DFT results

In experiments on unstrained GaMn3 (D0_22, I4/mmm), the ordered moment is 3.29 μB (for Mn, 2b site, total magnitude, tilted 21 deg from c-axis, neutron diffraction). When D03 GaMn3 in Fm-3m (on the lattice of Ru3Ga) is calculated with r²SCAN, the density of states within about 0.2 eV of the Fermi level is 0.859 states/eV per atom, the mean Fermi velocity is 3.507 10⁵ m/s, the spin polarisation near the Fermi level is -51.26 % and the largest spin moment on one atom is 3.681 μB.

We ran optB86b-vdW on SnPbGe2 in P-4m2 (-1% biaxial strain in the (110) plane) (remark: doubtful) and found that its density of states within about 0.2 eV of the Fermi level is 0.128 states/eV per atom.

We ran GGA-PBE on tetragonal ordered Hf0.25Ti0.75 in P4/mmm and found that its density of states within about 0.2 eV of the Fermi level is 1.794 states/eV per atom.

When Bi2RuFeO6 in R3 (+6.75% shear strain between [1-100] and [0001]) is calculated with r²SCAN, the density of states within about 0.2 eV of the Fermi level is 0.578 states/eV per atom, the spin polarisation near the Fermi level is 6.73 % and the largest spin moment on one atom is 3.906 μB.

When orthorhombic Au3Ga2Zn3 in Amm2 (on the lattice of Cd3Zn3Ga2) is calculated with rev-vdW-DF2 (remark: doubtful), the density of states within about 0.2 eV of the Fermi level is 0.262 states/eV per atom.

We ran r²SCAN on orthorhombic HfMoS4 in Cmmm and found that its density of states within about 0.2 eV of the Fermi level is 0.775 states/eV per atom.

We ran optB88-vdW on ScBP2 in P-3m1 and found that its density of states within about 0.2 eV of the Fermi level is 0.259 states/eV per atom.

We ran LDA on orthorhombic AgBiIn2 in Cmmm (on the lattice of AgIn2Sn) (remark: doubtful) and found that its density of states within about 0.2 eV of the Fermi level is 0.450 states/eV per atom and its mean Fermi velocity is 9.568 10⁵ m/s.

We ran GGA-PBEsol on Cd in Fm-3m and found that its density of states within about 0.2 eV of the Fermi level is 0.355 states/eV per atom, its elastic constant C11 is 90.54 GPa, its elastic constant C12 is 49.09 GPa and its elastic constant C44 is -1.58 GPa.

When orthorhombic GeSiTiW in Pmm2 is calculated with r²SCAN, the density of states within about 0.2 eV of the Fermi level is 0.393 states/eV per atom.

When tetragonal AlCoFeNi in P4mm is calculated with GGA-PBEsol, the density of states within about 0.2 eV of the Fermi level is 0.917 states/eV per atom, the mean Fermi velocity is 2.302 10⁵ m/s, the spin polarisation near the Fermi level is -59.81 % and the largest spin moment on one atom is 2.752 μB.

When rhombohedral C2N3Zr5 in R-3m (-1.5% biaxial strain in the (0001) plane) is calculated with GGA-PBEsol, the density of states within about 0.2 eV of the Fermi level is 0.256 states/eV per atom.

When Ni3Si2 in P-6m2 is calculated with LAK, the density of states within about 0.2 eV of the Fermi level is 0.437 states/eV per atom.

Experiment gives CTi (halite, Fm-3m) at ambient pressure a melting point of 3065 °C. We ran r²SCAN on rock-salt CTi (at 8 GPa) and found that its density of states within about 0.2 eV of the Fermi level is 0.127 states/eV per atom and its melting point is 3481 K.

We ran GGA-PBE on orthorhombic NbSi4TiW2 in Pmm2 (+0.8% uniaxial strain along [100]) and found that its density of states within about 0.2 eV of the Fermi level is 0.471 states/eV per atom, its energy relative to the unstrained cell is 0.363 meV/atom and its uniaxial stress, positive in tension is 1.042 GPa.

We ran r²SCAN on NbWMo2 in Cmm2 (-1.5% uniaxial strain along [100]) and found that its density of states within about 0.2 eV of the Fermi level is 0.445 states/eV per atom and its mean Fermi velocity is 7.298 10⁵ m/s.

When cubic Ag3CdNiSe4 in P-43m (+0.5% uniaxial strain along [001]) is calculated with GGA-PBE, the density of states within about 0.2 eV of the Fermi level is 0.706 states/eV per atom, the spin polarisation near the Fermi level is 6.38 %, the largest spin moment on one atom is 0.670 μB, the energy relative to the unstrained cell is 0.031 meV/atom and the uniaxial stress, positive in tension is 0.078 GPa.

When tetragonal Ag4O4V in I-4 (-0.5% biaxial strain in the (100) plane) is calculated with GGA-PBEsol (remark: doubtful), the density of states within about 0.2 eV of the Fermi level is 0.229 states/eV per atom.

When rhombohedral Al3PtRu4Ti2 in R3m (+3% uniaxial strain along [0001]) is calculated with GGA-PBEsol, the density of states within about 0.2 eV of the Fermi level is 0.359 states/eV per atom.

We ran GGA-PBE on hexagonal CdGeIn2O6 in P-6m2 (on the lattice of ZnIn2GeO6) and found that its density of states within about 0.2 eV of the Fermi level is 0.091 states/eV per atom.

When hexagonal BaY2Zr in P-6m2 is calculated with PBE+SOC, the density of states within about 0.2 eV of the Fermi level is 1.338 states/eV per atom.

When rhombohedral C2NbZr in R-3m is calculated with r²SCAN, the density of states within about 0.2 eV of the Fermi level is 0.308 states/eV per atom and the mean Fermi velocity is 6.585 10⁵ m/s.

Measurements on unstrained Co (P63/mmc) find an ordered moment of 1.71 μB (powder, for Co). When hcp Co in P6_3/mmc (+1.2% biaxial strain in the (0001) plane) is calculated with GGA-PBEsol, the density of states within about 0.2 eV of the Fermi level is 0.854 states/eV per atom, the spin polarisation near the Fermi level is -62.07 %, the largest spin moment on one atom is 1.597 μB, the energy relative to the unstrained cell is 4.308 meV/atom and the mean in-plane stress, positive in tension is 5.803 GPa.

Experiment gives V (Im-3m) a shear modulus of 46.7 GPa (A2), a Young's modulus of 130 GPa (293 K), a C11 of 230 GPa (bcc, single crystal) and a C12 of 119 GPa (single crystal, 300 K). When V in Im-3m is calculated with RPBE, the density of states within about 0.2 eV of the Fermi level is 1.851 states/eV per atom, the mean Fermi velocity is 3.750 10⁵ m/s, the shear modulus (Hill average) is 39.20 GPa, the Young's modulus (Hill average) is 109.3 GPa, the elastic constant C11 is 248.3 GPa and the elastic constant C12 is 133.0 GPa.